Computed values

DFT (PBE) run on AlY3O6 (space group R3, no. 146), with the lattice vectors of In3AlO6 (remark: doubtful) finished: hole mass (harmonic mean over directions) = 2.304 m_e
MACE-MPA-0 (machine-learned potential) run on Al3NiRhRu (space group P4mm, no. 99) finished: lowest optical phonon at the zone centre (negative if imaginary) = 110.4 cm⁻¹
DFT (PBE) run on TlFeO3 (space group R-3c), -2% biaxial strain in the (10-10) plane finished: calculated band gap = 0.00 eV
DFT (PBEsol) run on Co3Fe (space group Pmmm, no. 47), ε_[010] = +1%, uniaxial finished: net moment = 1.80 μB/atom
BLYP run on LiPtIn2 (space group Fm-3m) finished: density of states within about 0.2 eV of the Fermi level = 0.271 states/eV per atom, mean Fermi velocity = 10.40 10⁵ m/s
DFT (PBEsol) run on TiSiC2 (space group Ima2, no. 46) finished: energy of formation = -0.06 eV/atom
PET-OMat-S (machine-learned potential) run on GeBi2Te4 (space group I-4m2, no. 119) finished: volume = 34.2 Å³/atom; vs expt.: GeBi2Te4 (R-3m): volume 29.61 Å³/atom (diffraction)
r2SCAN meta-GGA run on In3AlSb2As2 (space group C2), -1.6% biaxial strain in the (100) plane finished: energy relative to the unstrained cell = 3.847 meV/atom, mean in-plane stress, positive in tension = -1.295 GPa
DFT-LDA run on Zr2LaKO6 (space group P4/mmm, no. 123) finished: mean electron mass = 0.50 m_e
DFT (PBEsol) run on ordered Mg0.5Zn0.5Se (space group P4/mmm, no. 123) (remark: without LO-TO splitting) finished: top optical phonon = 244 cm-1
PBE0 run on SnHf2SiO8 (space group I-4m2, no. 119) finished: calculated smallest direct gap = 6.221 eV
r²SCAN+rVV10 run on ordered Ge0.25Si0.75O2 (space group C2, no. 5) finished: calculated band gap = 5.43 eV
r2SCAN meta-GGA run on fluorite-type In2Pt (remark: without LO-TO splitting) finished: top optical phonon = 137 cm-1
DFT (PBEsol) run on rhombohedral LaOF finished: volume = 15.5 Å³/atom; vs expt.: volume 15.96 Å³/atom (diffraction)
DFT (PBE) run on NbSrO2Se (space group P4/mmm, no. 123) finished: density of states within about 0.2 eV of the Fermi level = 0.301 states/eV per atom
rigid-ion Morse (force field) run on ordered Sn0.5Si0.5O2 (space group Cmmm, no. 65) finished: volume = 10.1 Å³/atom